Task: estimate the PBE+D3(BJ) result for an isolated sheet of Sn2GeSSe5 in Cm, monoclinic (thickness 1 layer).
Answer: cleavage energy 0.4 J m-2

Task: estimate the MACE-MPA-0 (machine-learned potential) result for Ba2SrCaTi4O12 in I4/mmm, tetragonal.
Answer: GH 98.43 GPa, modulus of elasticity (Hill average) 248.4 GPa, highest Γ-point phonon frequency of the simulation cell 731.6 1/cm, Hill-averaged Poisson ratio 0.262, polycrystalline longitudinal elastic wave velocity vl 7.663 km/s and transverse elastic wave velocity in the polycrystal 4.352 km/s

Task: estimate the DFT (PBE) result for a film with its surfaces parallel to the (100) planes of tungsten molybdenum silicide WMoSi4 (approximately 9 Å in thickness, {110}-oriented in the parent tetragonal frame, niobium in place of the outermost molybdenum).
Answer: vacuum work function 4.0 eV

Q: What does DFT (LDA) give for the (1 1 0) face of Ti-Mo-Al compound Ti2MoAl in Fm-3m, cubic (film 8.9 angstroms in thickness)?
A: The vacuum work function is 4.6 eV.

Q: What does WC give for the (1 1 0) face of tin monophosphide (SnP) in I4mm, tetragonal (film 5.4 angstroms in thickness) (remark: doubtful)?
A: The electronic DOS in a window of about ±0.2 eV centered on the Fermi energy is 0.407 states/eV per atom.

Task: estimate the DFT (LDA) result for a sheet of alpha-TiCl3 in R-3 (1 layer).
Answer: total magnetic moment per atom 0.2 Bohr magnetons per atom

Task: estimate the DFT (PBEsol) result for monoclinic KO3Cl(0 1 0) (film 5.6 angstroms in thickness).
Answer: E_vac − E_CBM 1.4 eV

Task: estimate the r²SCAN+rVV10 result for O_P in boron phosphide (BP) in R3m, rhombohedral (on 1 of 25 sublattice sites).
Answer: ΔE_sub 0.0 eV

Task: estimate the DFT (r2SCAN) result for C_N (next to 6 Ti) in zirconium titanium niobium nitride ZrTi3Nb2N6 in P4/mmm, tetragonal (doped with 8.33% carbon).
Answer: electronic DOS in a window of about ±0.4 eV centered on the Fermi energy 0.431 states/eV per atom

Task: estimate the DFT (LDA) result for a neutral vanadium-on-Ta antisite in tantalum niobium vanadium nitride TaNbVN3 in P3m1, trigonal (24-atom supercell, referenced to the pure elements).
Answer: ΔEf 0.1 eV

Task: estimate the r²SCAN+D3(BJ) result for t-barium tetrafluorostannate.
Answer: harmonic mean of the directional hole effective masses 2.061 mₑ

Q: What does MACE-MPA-0 (machine-learned potential) give for the (11-20) face of magnesium zinc oxide MgZnO2 in R3m, rhombohedral (film 4.8 angstroms in thickness)?
A: The γ_surf is 1.2 J m-2.

Task: estimate the DFT (LDA) result for the (100) surface of SiSn in Pmma (8.3 Å film, hydrogen-capped).
Answer: nucleus-to-nucleus film thickness excluding hydrogen atoms 6.391 Å and minimum pair distance r_min (H atoms omitted) 2.327 Å

Task: estimate the DFT (r2SCAN) result for the Mn-Co-Sn compound Mn3Co3Sn2 in Amm2, orthorhombic.
Answer: electronic DOS in a window of about ±0.4 eV centered on the Fermi energy 0.596 states/eV per atom, spin polarization near the Fermi level -28.46 % and maximum spin magnetic moment on a single atom 3.357 μ_B

Q: What does DFT (PBEsol) give for the (0001) surface of lonsdaleite (C) in P63/mmc (6.2 Å film, hydrogen-capped)?
A: The E_surf with the bulk solid and H2 molecules as reference states is -0.975 J m-2.

Q: What does DFT (PBE) give for Pd4Te3S5 in R3, rhombohedral (remark: doubtful: the cell and its end members may not have kept one structure)?
A: The PdTe2–PdS2 mixing energy (Pa-3 endmembers as reference) is 32.48 meV/atom.

Q: What does DFT (r2SCAN) give for the (1 0 0) face of hafnia (HfO2) in Pca21, orthorhombic (film 10.4 angstroms in thickness)?
A: The E_vac − E_CBM is 2.9 eV.
In experiments on HfO2 (phase not stated), the electron affinity is 2.7 eV.

Task: estimate the DFT (PBEsol) result for a sheet of ReSSe in P-3m1 (2 layers).
Answer: calculated VBM–CBM gap 0.0 eV
As measured, bulk ReSSe (alloy, P-1) has an optical gap of 1.39 eV (exciton peak in optical absorption).

Q: What does PET-MAD-S 1.6 (machine-learned potential) give for 1T-platinum ditelluride(10-10) (film 10.5 angstroms in thickness)?
A: The γ_surf is 0.6 J m-2.

Q: What does PET-OMAD-S (machine-learned potential) give for the (11-20) surface of YScAlN3 in P3m1 (6.4 Å film)?
A: The γ_surf is 2.0 J m-2.

Q: What does DFT (PBE) give for rocksalt indium phosphide(1 1 0) in Fm-3m, cubic (film 9.8 angstroms in thickness)?
A: The γ_surf is 0.6 J m-2.
When InP (F-43m) is measured, the surface energy is 0.86 J/m² ((110) face, fracture surface energy).

Task: estimate the PW91 result for the (1 1 0) face of Ti-Ru-Ni-Ga compound TiRuNiGa in P4mm, tetragonal (film 4.3 angstroms in thickness).
Answer: vacuum work function 4.3 eV

Q: What does optB86b-vdW give for a neutral O vacancy (next to 1 O, 1 Pb and 2 Ru) in PbRu3O8 in Cmmm (24-atom cell, from the pure elements) (remark: doubtful: it includes the strain energy of another functional's geometry)?
A: The ΔEf is 2.5 eV.

Task: estimate the PBEsol+D3 result for the (100) surface of Ga2PAs in P-4m2 (17.7 Å film) (remark: doubtful: it includes the strain energy of another functional's geometry).
Answer: γ_surf 1.0 J m-2